{"compound": "AuAl", "space_group": "R-3m", "lab value": "AuAl (distorted MnP (B31) type, P21/m): density 11 g/cm³ (X-ray density, Guinier X-ray diffraction)", "method": "DFT-PBE", "mass density [g/cc]": 10.60, "average nearest-neighbor distance [Å]": 2.715, "lattice parameter along the a axis [Å]": 3.185, "unit cell dimension c [Å]": 11.99, "min. NN distance for Au [Å]": 2.715}
{"compound": "InAlAsBi", "space_group": "Pm", "method": "DFT-PBE", "mass density [g/cc]": 5.679, "average nearest-neighbor distance [Å]": 2.635, "lattice parameter along the a axis [Å]": 6.309, "unit cell dimension b [Å]": 4.435, "unit cell dimension c [Å]": 8.898, "β (conventional cell) [°]": 90.10}
{"compound": "Ga3PAs2", "space_group": "I-4m2", "method": "DFT-PBE", "mass density [g/cc]": 4.752, "average nearest-neighbor distance [Å]": 2.443, "lattice parameter along the a axis [Å]": 4.008, "unit cell dimension c [Å]": 16.96, "average Ga-site bond length (4 nearest neighbors) [Å]": 2.453}
{"compound": "rock-salt scandium monoantimonide", "lab value": "a = 5.859 Å (diffraction)", "method": "DFT-PBE", "mass density [g/cc]": 5.451, "average nearest-neighbor distance [Å]": 2.939, "lattice parameter along the a axis [Å]": 5.878, "average Sb-site bond length (6 nearest neighbors) [Å]": 2.939}
{"compound": "rhombohedral PbGe2Si7", "space_group": "R3m, #160", "method": "DFT-PBEsol", "mass density [g/cc]": 4.126, "average nearest-neighbor distance [Å]": 2.391, "lattice parameter along the a axis [Å]": 3.955, "unit cell dimension c [Å]": 48.95, "average Pb-site bond length (4 nearest neighbors) [Å]": 2.584}
{"compound": "orthorhombic Mo2HfN3", "space_group": "Immm, #71", "method": "DFT-PBEsol", "mass density [g/cc]": 10.81, "average nearest-neighbor distance [Å]": 2.130, "lattice parameter along the a axis [Å]": 3.047, "unit cell dimension b [Å]": 4.331, "unit cell dimension c [Å]": 9.599, "average Mo-site bond length (6 nearest neighbors) [Å]": 2.227}
{"compound": "orthorhombic Ga3AsBi2", "space_group": "Imm2, #44", "method": "DFT-PBEsol", "mass density [g/cc]": 6.827, "average nearest-neighbor distance [Å]": 2.556, "lattice parameter along the a axis [Å]": 4.308, "unit cell dimension b [Å]": 12.96, "unit cell dimension c [Å]": 6.117, "average Bi-site bond length (4 nearest neighbors) [Å]": 2.726}
{"compound": "trigonal ZnCdO2", "space_group": "P3m1, #156", "method": "DFT-PBEsol", "mass density [g/cc]": 6.310, "average nearest-neighbor distance [Å]": 2.013, "lattice parameter along the a axis [Å]": 3.370, "unit cell dimension c [Å]": 5.614, "min. NN distance for Cd [Å]": 2.152}
{"compound": "TaNb5N6", "space_group": "Cm", "method": "DFT-r2SCAN", "mass density [g/cc]": 9.295, "average nearest-neighbor distance [Å]": 2.215, "lattice parameter along the a axis [Å]": 10.70, "unit cell dimension b [Å]": 2.904, "unit cell dimension c [Å]": 8.715, "β (conventional cell) [°]": 105.8}
{"compound": "Sr2ZrNbO6", "space_group": "C2/m", "method": "DFT-PBE", "mass density [g/cc]": 5.513, "average nearest-neighbor distance [Å]": 2.149, "lattice parameter along the a axis [Å]": 9.999, "unit cell dimension b [Å]": 5.790, "unit cell dimension c [Å]": 5.815, "β (conventional cell) [°]": 125.4}
{"compound": "rhombohedral Ga2InLuO6", "space_group": "R3, #146", "method": "DFT-PBEsol", "mass density [g/cc]": 7.853, "average nearest-neighbor distance [Å]": 1.981, "lattice parameter along the a axis [Å]": 5.285, "unit cell dimension c [Å]": 13.77, "average Lu-site bond length (6 nearest neighbors) [Å]": 2.205}
{"compound": "tetragonal Pt4SiGe3", "space_group": "I4mm, #107", "method": "DFT-PBE", "mass density [g/cc]": 13.27, "average nearest-neighbor distance [Å]": 2.512, "lattice parameter along the a axis [Å]": 5.021, "unit cell dimension c [Å]": 10.19, "mean first-shell distance ⟨R⟩ for the Pt site [Å]": 2.755}